DFT results

When Ca2AuBi (Fm-3m, #225) (-2.25% biaxial strain in the (001) plane) is calculated with SOGGA, the softest optical mode frequency at q = 0 (negative if unstable) is 36.79 cm⁻¹. We ran MS-B86bl on Cu2SiO4 (I-42d, #122) (-0.8% biaxial strain in the (001) plane) and found that its electronic DOS in a window of about ±0.4 eV centered on the Fermi energy is 0.354 states/eV per atom, its DOS spin polarization near EF is -73.02 % and its highest spin magnetic moment among all atomic sites is 0.695 μ_B. When ordered Hf1.5Ti0.5Sn (Fmm2, #42) is calculated with r²SCAN (remark: without LO-TO splitting), the highest Γ-point phonon frequency is 270 cm⁻¹. When Au4H4SeS3 (Cm, #8) (-2.4% biaxial strain in the (100) plane) is calculated with r2SCAN+D3(BJ) (remark: without LO-TO splitting), the highest Γ-point phonon frequency is 2527 cm⁻¹. When RbLi2SbBr6 (R-3, #148) (-0.8% biaxial strain in the (0001) plane) is calculated with vdW-DF-cx, the softest optical mode frequency at q = 0 (negative if unstable) is 42.46 cm⁻¹. When Fe3Ge (Fm-3m) is measured, the saturation moment per atom is 1.323 μB (saturation magnetisation). We ran N12 on D03 Fe3Ge and found that its total magnetic moment per atom is 1.3 μB/atom. We ran GGA-PBEsol on LaCoGa5 (P4/mmm) and found that its atomic volume is 18 Å^3/atom. We ran PET-OMAD-S (machine-learned potential) on BeCd3Te4 (Cm, #8) and found that its formation energy is -0.3 eV per atom. We ran r²SCAN on Fr2KLaI6 (Fm-3m) and found that its average ε∞ is 3.030, its polarization-averaged long-wavelength refractive index is 1.741 and its refractive index difference ne − no is 0.000. When SrAu2Ge2 (I4/mmm) is calculated with MACE-MPA-0 (machine-learned potential), the formation energy is -0.4 eV per atom. When KInC2O6 (R-3, #148) is calculated with LDA, the atomic volume is 13 Å^3/atom. We ran SevenNet-0+D3(BJ) (machine-learned potential) on SrCF (C2/m, #12) (remark: without LO-TO splitting) and found that its highest Γ-point phonon frequency is 1943 cm⁻¹. We ran r2SCAN+rVV10+SOC on Ta2AgAl5 (P4/mmm) and found that its electronic DOS in a window of about ±0.2 eV centered on the Fermi energy is 0.520 states/eV per atom. When Co5Al (Amm2, #38) is calculated with PET-OMat-S (machine-learned potential), the atomic volume is 11 Å^3/atom. When PtRh (R-3m, #166) is calculated with GGA-PBEsol, the elastic tensor component C13 is 196.9 GPa, the elastic tensor component C33 is 494.8 GPa, the elastic tensor component C44 is 126.0 GPa, the νH is 0.314, the polycrystalline longitudinal elastic wave velocity vl is 5.147 km s⁻¹ and the transverse sound velocity vt of the polycrystalline aggregate is 2.680 km s⁻¹. We ran PET-MAD-S 1.6 (machine-learned potential) on Ba2SrBr6 (P-62m) (remark: without LO-TO splitting) and found that its highest Γ-point phonon frequency is 144 cm⁻¹. We ran OFR2 on Y3SbAsSe (C2, #5) and found that its electronic DOS in a window of about ±0.4 eV centered on the Fermi energy is 0.302 states/eV per atom and its excess enthalpy over a mechanical mixture of Immm Y3Sb2Se and Immm Y3As2Se is 16.18 meV/atom. When MgTiIrAl (F-43m, #216) (+2.4% biaxial strain in the (001) plane, other dimensions held) is calculated with TASK, the calculated band-gap energy is 1.2 eV. We ran vdW-DF3-opt2 on GaAl6P7 (R3m, #160) and found that its effective mass of electrons is 0.34 m_0. We ran r²SCAN on Li2ZrO3 (C2/c) and found that its atomic volume is 12 Å^3/atom. We ran WC on Fe2Al3 (P-3m1, #164) and found that its total magnetic moment per atom is 0.0 μB/atom. When Ni2CuTi (I4/mmm) is calculated with LDA (VWN), the electronic DOS in a window of about ±0.2 eV centered on the Fermi energy is 0.459 states/eV per atom and the mean Fermi velocity ⟨vF⟩ is 3.838 10⁵ m/s. We ran SG4 on CaPdCuP2 (I-4m2) and found that its atomic volume is 16 Å^3/atom. We ran PET-OMAD-S (machine-learned potential) on BaPt2Zn2 (I4/mmm, #139) and found that its elastic tensor component C44 is 37.16 GPa, its νH is 0.363, its polycrystalline longitudinal elastic wave velocity vl is 3.506 km s⁻¹, its transverse sound velocity vt of the polycrystalline aggregate is 1.626 km s⁻¹ and its Debye temperature ΘD from the average sound velocity is 199.9 K.